Compound	Symmetry	Functional	Result	experiment
rutile-type PdF2	P42/mnm	r2SCAN+rVV10	volume per atom 14 Å3/atom	volume = 13.64 Å³/atom (diffraction)
perovskite MnTiO3	-	DFT (r2SCAN)	highest magnetic moment on any atom 4.09 μB; μ_0M 0.00 T; lowest energy among non-FM spin configurations, referenced to FM -33 meV per magnetic atom	MnTiO3 (R-3): ordered moment = 4.529 μB (for Mn, 5 K, neutron powder diffraction)